First-principles data

Q: What does DFT (PBEsol) give for HfO2 (Pca21) (-1% biaxial strain in the (001) plane)?
A: The harmonic mean of the directional hole effective masses is 2.027 m_0 and the mean in-plane stress (negative in compression) is -5.135 GPa.

Task: estimate the DFT (PBE) result for Au2In (P6_3/mmc, no. 194).
Answer: heat of formation -0.10 eV per atom

Experiment gives LuAuSn (F-43m) a volume of 23.58 Å³/atom (diffraction).
Task: estimate the DFT (PBEsol) result for half-Heusler LuAuSn.
Answer: volume 23.6 Å³ per atom

Q: What does PBE+D3(BJ) give for Bi6Te5Se (P3m1, no. 156) (-2% equibiaxial strain in (0001))?
A: The unit-cell parameter a is 4.300 Å, the length of lattice vector c is 24.19 Å, the calculated density is 8.446 g/cm^3, the average nearest-neighbor distance ⟨dNN⟩ is 3.066 Å, the minimum distance from Bi to its nearest neighbors is 3.033 Å and the maximum first-shell bond length around bismuth is 3.231 Å.

Q: What does DFT (PBE) give for Co2PtNiSi4 (Pm, no. 6)?
A: The electronic density of states near the Fermi level (within about 0.2 eV) is 0.235 states/eV per atom.

Task: estimate the DFT (PBE) result for TaRhRu2 (P4/mmm, no. 123).
Answer: calculated energy gap 0.00 eV

Task: estimate the DFT (PBE) result for ScIn2Al2N5 (C2/m, no. 12).
Answer: CBM effective mass 0.20 m_0

Task: estimate the MACE-MPA-0 (machine-learned potential) result for MoTi3V2N6 (Pmm2, no. 25).
Answer: heat of formation -1.27 eV per atom

Task: estimate the DFT (PBEsol) result for ScLa2AlO6 (R3, no. 146).
Answer: CBM effective mass 0.93 m_0

When unstrained Si (4-layer polytype, P63/mmc) is measured, the highest zone-centre phonon is 516 cm⁻¹ (powder, Raman at room temperature).
Task: estimate the SCC-DFTB (tight binding) result for hexagonal diamond Si (P63/mmc) (+4.5% biaxial strain in the (0001) plane, other dimensions held) (remark: without LO-TO splitting).
Answer: top zone-centre optical mode 487 1/cm

Q: What does WC give for rock-salt magnesium sulphide (Fm-3m, no. 225)?
A: The calculated energy gap is 2.61 eV.

Task: estimate the HSE06 hybrid DFT result for a 2D sheet of C (carbon) (in-plane uniaxial ε = -2%, ⊥ shortest lattice translation).
Answer: calculated energy gap 0.00 eV

Task: estimate the DFT (PBE) result for InGaAlP3 (Cm, no. 8).
Answer: heat of formation -0.40 eV per atom

Q: What does PBE+D3 give for BaClI (F-43m, no. 216)?
A: The lowest zone-centre optic mode frequency (negative when imaginary) is 82.12 1/cm.

Q: What does r2SCAN meta-GGA give for MgSiAs2O8 (Amm2) (-2% uniaxial strain along [010]) (remark: doubtful)?
A: The harmonic mean of the directional hole effective masses is 3.306 m_0.

Q: What does DFT (PBEsol) give for WSe3 (tungsten triselenide) (P4/nmm, no. 129)?
A: The calculated density is 5.232 g/cm^3, the average nearest-neighbor distance ⟨dNN⟩ is 2.340 Å, the unit-cell parameter a is 6.631 Å, the length of lattice vector c is 6.074 Å and the Se-site bond distance averaged over the first neighbor shell is 2.392 Å.